First-principles data

Compound; Space group; System; Functional; Remark; Result; measured
RbP3; I4/mcm; -; DFT-LDA; -; atomic volume 29.7 Å^3/atom; -
SnSi3Ge4; P3m1, No. 156; at 1.5 GPa; DFT-LDA; -; DOS near EF (about ±0.2 eV) 0.108 states/eV per atom; -
Ti3TaO; Pm-3m, No. 221; -; N12; -; bulk elastic modulus 178 GPa; -
Be2CdPbSe4; I-4, No. 82; -; HSE06 hybrid DFT; -; computed electronic band gap 1.40 eV; -
Sc3SbSe2Te4; R3m, No. 160; -; r²SCAN+D3(BJ); without LO-TO splitting; top zone-centre optical mode 262 cm⁻¹; -
Ga3B3As4Sb2; P3m1, No. 156; using the Al3B3As4Sb2 cell parameters; r2SCAN meta-GGA; -; "mean nearest-neighbour distance 2.292 angstrom; ⟨dNN⟩ (Ga site, 4-fold coordination) 2.433 angstrom"; -
Ba2BiNbO6; R-3, No. 148; -; HSE06 hybrid DFT; -; computed lowest direct band-gap energy E_dir 3.197 eV; Ba2BiNbO6 (double perovskite, R-3): smallest direct gap 3.24 eV (film, UV-vis transmission and reflection)
YScS2; P4/mmm, No. 123; -; PET-OMAD-S (machine-learned potential); -; atomic volume 18.9 Å^3/atom; -
Heusler TiCo2Al; Fm-3m, No. 225; +1.2% (001) biaxial strain; TASK; doubtful; net spin moment 0.25 μ_B/atom; unstrained TiCo2Al (L2_1, Fm-3m): saturation moment per atom 0.175 μB
Sc2In2AlN5; C2/m, No. 12; -; DFT (PBEsol); -; formation energy per atom -0.93 eV atom⁻¹; -
SnSiP2; I-42d; on the lattice of ZnSiP2; PET-MAD-S 1.6 (machine-learned potential); without LO-TO splitting; top zone-centre optical mode 584 cm⁻¹; -
Ti7MnGe4; C2/m, No. 12; -; PET-OMat-S (machine-learned potential); -; formation energy per atom -0.59 eV atom⁻¹; -
Sn2GePb5; P3m1; -; HISS; -; "polycrystalline shear modulus in the Voigt-Reuss-Hill approximation 19.60 GPa; polycrystalline Young's modulus (Hill) 50.23 GPa; C11 64.98 GPa; C12 26.95 GPa; C13 21.09 GPa; C33 76.90 GPa"; -
GaAl5As5Sb; P3m1, No. 156; -; HSE06 hybrid DFT; doubtful: it includes the strain energy of another functional's geometry; formation energy per atom -0.52 eV atom⁻¹; -
Co2AlGe2; P-3m1, No. 164; -; r2SCAN meta-GGA; -; "DOS near EF (about ±0.2 eV) 0.375 states/eV per atom; orientationally averaged unscreened plasma frequency 4.106 eV; intraband plasma energy for polarisation parallel to the basal plane 4.381 eV; unscreened plasma frequency along c 3.491 eV; direction-averaged ρλ 15.30 10⁻¹⁶ Ω m²; ab-plane ρ × λ 13.37 10⁻¹⁶ Ω m²"; -
Zr2CoIr3In2; C222, No. 21; +2% (010) biaxial strain; mBEEF; -; DOS near EF (about ±0.2 eV) 0.374 states/eV per atom; -